Simulation summary

compound; space group; case; theory; result; expt.
trigonal TiGeSi₂O₈; P3m1, No. 156; -; r²SCAN; "lattice constant a 5.418 Å; lattice constant c 9.208 Å; density 2.161 g/cm³; mean distance to the nearest neighbour 1.661 Å; shortest distance from Si to its first shell of neighbours 1.612 Å; longest distance from Si to its first shell of neighbours 1.640 Å"; -
PbSnSSe; Pmm2; -2.25% biaxial strain in the (001) plane; GGA-PBE; "longest distance from S to its first shell of neighbours 3.414 Å; strain normal to the (001) plane 2.147 %"; -
rhombohedral Sn₃MoS₈; R3̄m, No. 166; biaxially strained by +2.4% in the (0001) plane, cell otherwise fixed; r²SCAN; "mean distance to the nearest neighbour 2.510 Å; shortest distance from Sn to its first shell of neighbours 2.607 Å; longest distance from Sn to its first shell of neighbours 2.627 Å"; -
tetragonal ordered Mg₀.₈Zn₀.₂O; I4/m, No. 87; +2% equibiaxial strain in (001); optB88-vdW; calculated band gap 3.22 eV; -
trigonal CaH₂O₂; P3̄m1, No. 164; +1.5% equibiaxial strain in (0001); rSCAN; mean electron effective mass 0.49 m_e; -
orthorhombic FeAsI; Pmn2₁, No. 31; -; GGA-PBEsol; "lattice constant a 3.652 Å; lattice constant b 5.151 Å; lattice constant c 5.972 Å; density 7.617 g/cm³; mean distance to the nearest neighbour 2.405 Å"; -
AlIn3O6; R-3; R3 order with 12% unlike pairs; LDA; mean electron effective mass 0.22 m_e; -
BaZnF4; Cmc21; -; MACE-MPA-0 (machine-learned potential); volume 16.0 Å³/atom; volume = 14.79 Å³/atom (50 K, diffraction)